In the lab, unstrained MoS2 (R3m) shows a volume of 17.73 Å³/atom (diffraction). At the PBE+D3(BJ) level, 3R-MoS2 in R3m (+0.75% biaxial strain in the (0001) plane) shows a cell volume per atom of 17.4 Å³/atom.
According to PET-OMat-S (machine-learned potential), Ru3IrCo3 in P3m1 (-3% uniaxial strain along [0001]) has a strain energy of 14.44 meV/atom and a stress along the uniaxial loading direction (positive for tension) of -12.14 GPa.
At the PBE level, Ni3AuSi6 in R-3m shows a maximum local spin moment of 0.000 Bohr magnetons.
At the MACE-MPA-0 (machine-learned potential) level, rock salt CdS (starting from the Pmmn structure) (remark: doubtful: it includes the strain energy of another functional's geometry) shows an E − EZB of 133.3 meV/atom.